Calculated properties

* SrAuO₂ [C2/m], -1% uniaxial strain along [010]: PBEsol mean atomic volume 15.5 Å3/atom
* CaC₂ [I4/mmm], at 8 GPa: PBEsol mean atomic volume 13.9 Å3/atom; vs experiment: CaC2 (P-1) at ambient pressure: volume = 16.32 Å³/atom (diffraction)
* Ti₃Se₅ [C2/c]: WC calculated Eg 0.00 eV
* CaPt₃Si₂ [P6/mmm]: PBEsol (remark: without LO-TO splitting) top zone-centre optical mode 400 cm-1
* ScGa₃Al₃N₇ [Cm]: r2SCAN electron effective mass 0.28 m₀
* CdPbMg2O4 [Pmm2]: LDA hole effective mass mh* harmonically averaged over directions 1.987 m₀
* Sc₄AgNi₂Cd [R-3m]: BEEF-vdW mean atomic volume 18.8 Å3/atom
* LaScO [P4/nmm]: MACE-MPA-0 (machine-learned potential) GH 13.93 GPa, Young's modulus (Voigt–Reuss–Hill average) 37.32 GPa, C11 67.96 GPa, C12 43.39 GPa, C13 22.31 GPa, C33 49.76 GPa
* TiSiP [P4/nmm]: r2SCAN DOS near EF (about ±0.2 eV) 0.329 states/eV per atom
* TiMnCo2 [P4/mmm]: MS0 (remark: doubtful: it includes the strain energy of another functional's geometry) formation enthalpy -0.53 eV per atom
* C₁₀H₁₄MgN₄O₈ [P-1]: HSE06+D3 calculated Eg 4.82 eV
* Cs₂LiNF₆ [Fm-3m], at 9 GPa: LDA hole effective mass mh* harmonically averaged over directions 3.937 m₀